First-principles data

ordered AlAs0.4Sb0.6 (space group I-4m2, no. 119) was studied in LDA, where its calculated band gap equals 1.11 eV.
Within PBEsol, RbBrF2 (space group R-3m, no. 166) (remark: without LO-TO splitting) is found to have a highest zone-center phonon of 457 cm-1.
Within HISS, TaNb3AsBi3 (space group Pmm2, no. 25) (+2.4% [010] uniaxial strain) is found to have a calculated band gap of 0.00 eV.
Within r2SCAN, Na2B2ZrO6 (space group R-3m, no. 166) is found to have a volume of 11.6 Å³/atom.
Within vdW-DF, Sc3Ti3Ru2Al4 (space group I4/mmm, no. 139) is found to have a density of states within about 0.4 eV of the Fermi level of 0.884 states/eV per atom.
La3Zn2Si (space group P4/mmm) was studied in PBEsol, where its density of states within about 0.2 eV of the Fermi level equals 0.950 states/eV per atom, its Drude plasma energy (mean over directions) equals 3.920 eV, its Drude plasma energy (in the basal plane) equals 4.179 eV, its Drude plasma energy (along c) equals 3.341 eV, its resistivity times mean free path, ρλ (mean over directions) equals 13.54 10⁻¹⁶ Ω m² and its resistivity times mean free path, ρλ (in the basal plane) equals 11.55 10⁻¹⁶ Ω m².
Experiment gives CuInO2 (R-3m) a volume of 13.60 Å³/atom (diffraction). 3R-copper indium oxide was studied in r²SCAN+rVV10, where its volume equals 13.5 Å³/atom.
Within RS-DDH, RbCsTe (space group P4/nmm, no. 129) is found to have a calculated smallest direct gap of 2.960 eV.
BaPbWO6 (space group P312, no. 149) (at p = 4 GPa) was studied in HISS, where its calculated smallest direct gap equals 3.380 eV.
InGa2Al3As6 (space group P3m1, no. 156) (in the unit cell of InGa2Al3P6) was studied in r2SCAN (remark: without LO-TO splitting), where its highest zone-center phonon equals 430 cm-1.
Within rev-vdW-DF2, K2AgIrH6 (space group P-3m1, no. 164) is found to have an elastic constant C33 of 131.7 GPa, an elastic constant C44 of 3.66 GPa and a Poisson's ratio (Hill average) of 0.283.
Hf2CdC (space group R-3m, no. 166) was studied in SCAN+rVV10 (remark: doubtful), where its mean Fermi velocity equals 4.510 10⁵ m/s.
As measured, TiCoSb (half-Heusler, F-43m) has a highest zone-centre phonon of 264 cm⁻¹ (300 K, Raman spectroscopy). titanium cobalt antimonide (TiCoSb) (space group P4/nmm, no. 129) was studied in HSE06 (remark: without LO-TO splitting), where its highest zone-center phonon equals 280 cm-1.
LiHTe (space group Ama2, no. 40) was studied in LDA, where its static dielectric constant equals 5.9.
Co2NiGe2 (space group R3m, no. 160) was studied in r2SCAN, where its lattice constant a equals 3.879 Å, its lattice constant c equals 13.54 Å, its density equals 9.086 g/cm³, its mean distance to the nearest neighbour equals 2.350 Å, its shortest distance from Ni to its first shell of neighbours equals 2.353 Å and its longest distance from Ni to its first shell of neighbours equals 2.964 Å.
Within PET-OMat-S (machine-learned potential), Rh2PdZn3 (space group P4/mmm, no. 123) (biaxially strained by +1% in the (100) plane) is found to have a volume of 14.1 Å³/atom.